When Ti2In in P6_3/mmc, hexagonal is calculated with GGA-PBEsol, the energy of formation is -0.16 eV/atom.
We ran vdW-DF-cx on TiZrB2 in Amm2, orthorhombic (using the TiTaB2 cell parameters) and found that its computed band gap is 0.00 eV.
When Ti2N2O in I4/mmm, tetragonal is calculated with WC, the shear modulus (Hill average) is 42.16 GPa, the Young's modulus (Hill average) is 117.3 GPa, the elastic constant C11 is 218.0 GPa, the elastic constant C12 is 187.7 GPa and the elastic constant C13 is 136.2 GPa.
We ran PET-MAD-S 1.6 (machine-learned potential) on TiSiO4 in Cmmm, orthorhombic (sheared by +3% between the [010] and [001] axes) and found that its energy relative to the unstrained cell is 3.327 meV/atom and its shear stress is 3.933 GPa.
When Mo4C3Si in Pmm2, orthorhombic is calculated with HSE, the volume is 11.3 Å³/atom.
We ran vdW-DF3-opt1 on LaVO4 in I4_1/a, tetragonal (at 1.5 GPa) and found that its volume is 13.2 Å³/atom. Experiment gives LaVO4 (P21/c) at ambient pressure a volume of 13.91 Å³/atom (diffraction).
When Cs2Na2Mg4SbAs3 in I4mm, tetragonal ((001) in-plane biaxial strain of -3.6%, no out-of-plane cell relaxation) is calculated with HSE, the computed smallest direct gap is 1.607 eV.
When double perovskite Ba2CdWO6 is calculated with G0W0+BSE, the binding energy of the lowest direct exciton is 1.014 eV, the energy of the lowest bright exciton is 4.190 eV and the refractive index at 589 nm with excitons is 2.246.
When B2NAs in P-4m2, tetragonal is calculated with CAM-B3LYP, the computed smallest direct gap is 3.872 eV.
We ran vdW-DF3-opt2 on NiAs-type SnCu and found that its density of states within about 0.2 eV of the Fermi level is 0.319 states/eV per atom and its mean Fermi velocity is 11.24 10⁵ m/s.
When Sb4Si3GeS4 in I-42m, tetragonal is calculated with SCAN (remark: doubtful: it includes the strain energy of another functional's geometry), the energy of formation is 0.27 eV/atom.
We ran GGA-PBEsol on Ba2Zn2SnAs in P-6m2, hexagonal and found that its energy of formation is -0.60 eV/atom.
We ran PET-OMat-S (machine-learned potential) on Li2InGaSe4 in I-4 and found that its bulk modulus is 33 GPa.
We ran GGA-PBEsol on glaserite-type K3LuV2O8 (remark: without LO-TO splitting) and found that its top optical phonon is 954 cm-1.
We ran GGA-PBEsol on BaNiZn in P-6m2, hexagonal and found that its computed band gap is 0.00 eV.
When La3SeS2 in P-3m1 (on the lattice of Y3SeS2) is calculated with optB88-vdW, the density of states within about 0.2 eV of the Fermi level is 0.500 states/eV per atom.
When Cd5ZnSSe5 in R3, rhombohedral is calculated with GGA-PBEsol, the bulk modulus is 55 GPa.
We ran rev-vdW-DF2 on Lu2RuNi3 in R-3m, rhombohedral ((10-10) in-plane biaxial strain of -3.6%, no out-of-plane cell relaxation) and found that its density of states within about 0.2 eV of the Fermi level is 0.844 states/eV per atom.
We ran RPA@r2SCAN on Ga2B2N2SbAs in Cm, monoclinic and found that its energy of formation is -0.12 eV/atom.
When TaCu2Ga3 in P4/mmm, tetragonal is calculated with vdW-DF2, the volume is 16.9 Å³/atom.
We ran GGA-PBEsol on Be2CdHgS4 in I-4 and found that its lowest optical phonon at the zone centre (negative if imaginary) is 57.58 cm⁻¹, its mean electronic relative permittivity is 6.717 and its long-wavelength refractive index (mean over directions) is 2.592.
We ran PET-OMat-S (machine-learned potential) on wurtzite LiF in P6_3mc, hexagonal and found that its volume is 10.3 Å³/atom. In experiments on LiF (Fm-3m), the volume is 8.17 Å³/atom (diffraction).
We ran rSCAN on VMnSi2 in F-43m, cubic (remark: doubtful) and found that its net moment is 0.19 μB/atom.
We ran TM on VPdSi in P6_3mc, hexagonal (using the VCoSi cell parameters) and found that its density of states within about 0.2 eV of the Fermi level is 0.985 states/eV per atom.